NaIn(TeO<sub>3</sub>)<sub>2</sub> (Pbca) by vdW-DF-cx => volume 14.8 Å³/atom; vs experimental value: volume 14.96 Å³/atom (298 K, diffraction)